Computed values

Task: estimate the r2SCAN+rVV10 result for monoclinic Mn2ZnAs2 [C2/m].
Answer: V/N 19.7 Å^3/atom
As measured, Mn2ZnAs2 (P-3m1) has a volume of 19.13 Å³/atom (diffraction).

Q: What does r2SCAN+rVV10 give for tetragonal PbGeF4 [P4/nmm]?
A: The formation energy from the elements is -2.40 eV/atom.

Task: estimate the r2SCAN result for orthorhombic V2WOs2Si [Cmmm].
Answer: calculated bandgap energy 0.00 eV

Task: estimate the r2SCAN+D4 result for SiNCl [Pmmn].
Answer: calculated bandgap energy 3.51 eV